DFT results

r²SCAN run on NbTiCa2Se6 [P-3m1, no. 164] finished: density of states at the Fermi level = 0.142 states/eV per atom
r²SCAN+rVV10 run on VWS2Te2 [P3m1, no. 156], ε_biax = +3% in the (0001) plane finished: density of states at the Fermi level = 0.170 states/eV per atom, spin polarization ratio near the Fermi energy = 73.34 %, maximum local spin moment = 1.054 μ_B
LDA (VWN) run on SnPb2Hg [Cm, no. 8] finished: density of states at the Fermi level = 0.495 states/eV per atom, avg. Fermi velocity v_F = 10.31 10⁵ m/s
GGA-PBE run on Co (cobalt) [Fm-3m, no. 225] finished: density of states at the Fermi level = 1.212 states/eV per atom, avg. Fermi velocity v_F = 3.762 10⁵ m/s, spin polarization ratio near the Fermi energy = -74.72 %, arithmetic mean of the Voigt and Reuss shear moduli = 105.1 GPa, polycrystalline Young's modulus (Hill) = 271.0 GPa, elastic stiffness coefficient c11 = 296.7 GPa; vs experiment: Young's modulus = 199.7 GPa (β (fcc), 298 K), C11 = 225 GPa (298 K); Co (hcp, P63/mmc): shear modulus = 76.4 GPa